Calculated properties

crystal  space group  measured  theory  volume [Å³ per atom]
Zr2PSe2  R-3m, no. 166  -  r²SCAN+rVV10  22
Zr2Be3Si  Pmmn  -  DFT-r2SCAN  14
Y(SeO3)F  P21/m  -  DFT-HSE06  17
cesium hexafluorovanadate(V) (CsVF6)  R-3m, no. 166  -  r²SCAN+rVV10  17
CaPd2Sn  Fm-3m  -  DFT-r2SCAN  19
NiAs-type PtSb  P63/mmc  volume 20.20 Å³/atom (diffraction)  DFT-PBEsol  21
PdK4H4Te  C2/m, no. 12  -  DFT-r2SCAN  27
YTaB4  P6/mmm  -  DFT-r2SCAN  10
BeKSb  P6_3/mmc, no. 194  -  DFT-PBEsol  27
CdTl2O2  I4/mmm, no. 139  -  DFT-HSE06  22
AuK2Cs3Sb2  P6_3/mmc, no. 194  -  r²SCAN+rVV10  44
Be4PdNi3  Im-3m, no. 229  -  DFT-r2SCAN  9
Zr2BiTlCl4  P-6m2, no. 187  -  r²SCAN+rVV10  25
Cd2Au4LuLa  P4/mmm, no. 123  -  DFT-r2SCAN  22
barium dibromide (BaBr2)  Pbcm, no. 57  BaBr2 (Pnma): volume 33.90 Å³/atom (diffraction)  r²SCAN+rVV10  36
Cs2Se3  Imm2, no. 44  Cs2Se3 (Cmc21): volume 37.86 Å³/atom (diffraction)  r²SCAN+rVV10  37